Simulation summary

| Crystal | Space group | Method | Result | experiment |
|---|---|---|---|---|
| cubic BSb (boron antimonide) | F-43m, No. 216 | r2SCAN+D4 | a-axis lattice constant 5.230 Å | - |
| YAB (YAB) | - | vdW-DF3-opt2 | a-axis lattice constant 9.324 Å; c 7.229 Å | a = 9.287 Å |
| orthorhombic Ba2GdInTe5 | Cmc21, No. 36 | vdW-DF2 | a-axis lattice constant 4.714 Å; lattice parameter b 21.096 Å; c 14.741 Å | a = 4.501, b = 20.064, c = 14.078 Å (153 K, diffraction, on the paper's own axes) |
| S4Sc2Zn thiospinel | - | HSEsol | a-axis lattice constant 10.413 Å | a = 10.483 Å (spinel) |
| orthorhombic BaNiF4 (barium nickel fluoride) | Cmc21, No. 36 | DFT-LDA | a-axis lattice constant 4.069 Å; lattice parameter b 13.938 Å; c 5.634 Å | a = 4.159, b = 14.492, c = 5.808 Å (296 K, diffraction, on the paper's own axes) |
| zincblende aluminum phosphide | F-43m, No. 216 | PBE0 | a-axis lattice constant 5.476 Å | a = 5.46 Å (cubic) |
| Pt2Si | I4/mmm | LAK | a-axis lattice constant 3.982 Å; c 6.001 Å | a = 3.948, c = 5.963 Å (diffraction) |
| α-iron tetraphosphide | P21/c, No. 14 | AM05 | a-axis lattice constant 4.559 Å; lattice parameter b 13.525 Å; c 6.930 Å; β angle 101.46 deg | - |
| orthorhombic MgCr2O4 (magnesium chromite) | Cmcm, No. 63 | SCAN | a-axis lattice constant 2.836 Å; lattice parameter b 9.462 Å; c 9.657 Å | a = 2.851, b = 9.489, c = 9.679 Å (powder, X-ray diffraction, on the paper's own axes) |
| monoclinic violet tungsten oxide | - | vdW-DF2 | a-axis lattice constant 14.357 Å; lattice parameter b 3.863 Å; c 18.120 Å; β angle 110.61 deg | a = 18.318, b = 3.783, c = 14.028 Å (diffraction structure refinement, on the paper's own axes) |
| rocksalt strontium selenide | - | r2SCAN+rVV10 | a-axis lattice constant 6.242 Å | a = 6.23 Å (cF8) |
| cubic rubidium hexabromotellurate | - | B3LYP | a-axis lattice constant 11.263 Å | a = 10.774 Å (synchrotron powder X-ray diffraction) |
| hexagonal lanthanum oxysulfide | - | AM05 | a-axis lattice constant 4.022 Å; c 6.884 Å | a = 4.052, c = 6.941 Å (Ce2O2S type) |
| orthorhombic K2O2 (potassium peroxide) | Cmce, No. 64 | GGA-PBE | a-axis lattice constant 6.810 Å; lattice parameter b 7.064 Å; c 6.554 Å | a = 6.736, b = 7.001, c = 6.479 Å (diffraction, on the paper's own axes) |
| monazite lanthanum phosphate | - | r2SCANh | a-axis lattice constant 6.502 Å; lattice parameter b 7.085 Å; c 8.285 Å; β angle 126.44 deg | a = 6.839, b = 7.075, c = 6.508 Å (monazite, P21/n setting, powder XRD, on the paper's own axes) |
| cubic LaB6 (lanthanum hexaboride) | Pm-3m, No. 221 | RPBE | a-axis lattice constant 4.181 Å | a = 4.157 Å (cubic hexaboride, 300 K, powder XRD) |